{"formula": "Sc2Ag3", "sg": "I4/mmm", "case": "Cd substituting for Ag (next to 9 Ag and 5 Sc), 1 in 15", "xc": "PBEsol", "DOS within ~0.4 eV of EF [states/eV per atom]": 0.703}
{"formula": "ilmenite-type CaO3Sn", "case": "(11-20) surface, 11.0 Å thick", "experiment": "CaO3Sn (Pnma): ionisation energy 8.305 eV (film, 12 nm, in situ UPS)", "xc": "PBEsol", "ionization energy [eV]": 6.3}